| Compound | Space group | Case | Functional | Remark | Result | measured |
|---|---|---|---|---|---|---|
| In5Ga2P5As2 | Cm | neutral As vacancy (next to 3 Ga and 1 In), 42-atom cell | DFT-r2SCAN | doubtful | net spin magnetic moment per cell 0.333 Bohr magnetons; largest local magnetic moment (spin contribution) 0.045 Bohr magnetons | - |
| lautite (CuAsS) | #62 | (110) facet, 5.3-Å-thick slab | DFT-HSE06 | - | theoretical E_gap 0.93 eV | - |
| RbSO2H | C2/m | neutral Rb vacancy (10-fold site), 40-atom cell, from the pure elements | DFT (LDA) | doubtful: it includes the strain energy of another functional's geometry | E_form 5.18 eV | - |
| Cu2NbZrSi4 | #99 | neutral Cu vacancy, supercell size: 32 atoms | DFT-HSE06 | - | D(E) averaged from about 0.4 eV below to about 0.4 eV above E_F 0.186 states/eV per atom | - |
| LaSbP2 | #8 | - | DFT-PBEsol | - | theoretical E_gap 0.00 eV | - |
| CdI2 | #164 | Se at the I position (site 2 of 5), 1 out of 30 | HSE06+D3(BJ) | - | theoretical largest gap near E_F 1.905 eV; theoretical occupied-unoccupied gap 1.042 eV; net spin magnetic moment per cell 1 Bohr magnetons; largest local magnetic moment (spin contribution) 0.596 Bohr magnetons | undoped CdI2 (phase not stated): band gap 3.48 eV |
| cobaltite (CoAsS) | - | - | DFT-PBEsol | - | theoretical direct band gap 1.038 eV | - |
| GaCoRuV (110) | #216 | 6.2-Å-thick slab | DFT (LDA) | - | theoretical E_gap 0.00 eV | - |
| Sr2AsI (11-20) | #166 | 13.7-Å-thick slab | DFT-HSE06 | - | theoretical direct band gap 1.705 eV | - |
| AlCu2Ti | #225 | Mn at the Ti position, 1 out of 8 | DFT-r2SCAN | - | D(E) averaged from about 0.4 eV below to about 0.4 eV above E_F 0.371 states/eV per atom; spin polarisation of the electronic states near the Fermi level 8.33 %; net spin magnetic moment per cell 4.83 Bohr magnetons; largest local magnetic moment (spin contribution) 3.969 Bohr magnetons | - |
| delafossite InCuO2 | - | Ca at the In position, 1 out of 7 | r2SCAN-L | doubtful: it includes the strain energy of another functional's geometry | substitution energy E_sub -2.42 eV | - |
| NiRu2B2 | #127 | neutral H in an interstitial position, supercell size: 40 atoms | SG4 | - | D(E) averaged from about 0.4 eV below to about 0.4 eV above E_F 0.637 states/eV per atom | - |
| Al2InNAs2 | #8 | - | PET-MAD-S 1.6 (machine-learned potential) | - | wavenumber of the lowest-lying optical phonon at the Brillouin zone centre (negative if imaginary) 82.94 cm^-1 | - |
| ZrNbTe4 | C2/m | sheet, 1 layer | v2-sregTM | - | D(E) averaged from about 0.2 eV below to about 0.2 eV above E_F 0.572 states/eV per atom | - |
| Ni3Sb (111) | #221 | 6.4-Å-thick slab | TM | - | work function Φ 4.63 eV | - |
| PdNiF6 | R-3 | (11-20) surface, 7.4 Å film | DFT-r2SCAN | - | largest local magnetic moment (spin contribution) 1.702 Bohr magnetons | - |
| SnSr2O2S2 (010) | #12 | 5.7-Å-thick slab | DFT-PBEsol | - | ionization potential 3.90 eV | - |
| SnCaN2 (11-20) | #166 | 13.2-Å-thick slab | DFT-HSE06 | - | theoretical direct band gap 1.492 eV | bulk SnCaN2 (R-3m): band gap 2.3 eV (UV-vis diffuse reflectance) |
| Hf2Ta2AlC3 | P63/mmc | - | DFT (LDA) | - | formation energy -0.82 eV per atom | - |
| Zn5S2SeTe2 | #8 | Cl at the S position (site 1 of 2), 1 out of 6 | PET-MAD-S 1.6+D3(BJ) (machine-learned potential) | - | substitution energy E_sub 0.70 eV | - |
| SnZn2Se4 | #111 | neutral Se vacancy, 28-atom cell, μ_i = μ_i(pure element) | PET-OMAD-S (machine-learned potential) | - | E_form 1.59 eV | - |
| Fe4Co8Si3Ge | #221 | - | OFR2 | - | magnetization M 1.43 μ_B/atom | - |
| Ti4C3Bi | P63/mmc | - | MN15-L | - | D(E) averaged from about 0.4 eV below to about 0.4 eV above E_F 0.451 states/eV per atom | - |
| AsOF | #33 | - | DD-r2SCANH | - | theoretical largest gap near E_F 7.514 eV; theoretical occupied-unoccupied gap 7.514 eV | - |